DFT results

| Compound | Space group | Case | Functional | Volume [Å³/atom] | experiment |
|---|---|---|---|---|---|
| Hf2InN | R-3m | - | HSE06 hybrid DFT | 16.8 | - |
| TiNi2 | Fd-3m | - | r2SCAN meta-GGA | 12.2 | - |
| Sn2SiS2Se4 | P3m1 | at 2 GPa | HSE06+D3 | 22.1 | - |
| ordered Si0.5Ge0.5O2 | C222_1 | - | r2SCAN meta-GGA | 14.3 | - |
| AgHg2AlTe4 | I-42m | at 6 GPa | r2SCAN meta-GGA | 29.7 | - |
| SnGe5Se5Te | P3m1 | at 0.5 GPa | BEEF-vdW | 26.4 | - |
| Ca2Rh3Ni | R-3m | -2% uniaxial strain along [1-100] | PET-OMat-S (machine-learned potential) | 17.2 | - |
| Ag3SF | R3 | - | DFT (PBEsol) | 18.5 | - |
| LaSF | P-6m2 | - | PBEsol+D3(BJ) | 18.7 | LaSF (P4/nmm): volume = 18.96 Å³/atom (diffraction) |
| TaGaSeCl4 | C2 | - | rev-vdW-DF2 | 26.3 | - |
| RbBaBi | P4/nmm | - | DFT (PBEsol) | 51.6 | - |
| Na2TlPS4 | I-42m | - | PET-OMat-S (machine-learned potential) | 25.8 | - |
| ordered Cd0.6Hg0.4S | R3m | -1% uniaxial strain along [0001] | r2SCAN meta-GGA | 25.5 | - |
| ScNbC2 | R-3m | - | r2SCAN meta-GGA | 11.8 | - |
| YMgAl | Imma | - | OFR2 | 22.2 | - |
| cubic FeS2 | - | at 10 GPa | r2SCAN meta-GGA | 12.4 | FeS2 (Pa-3) at ambient pressure: volume = 13.24 Å³/atom (diffraction) |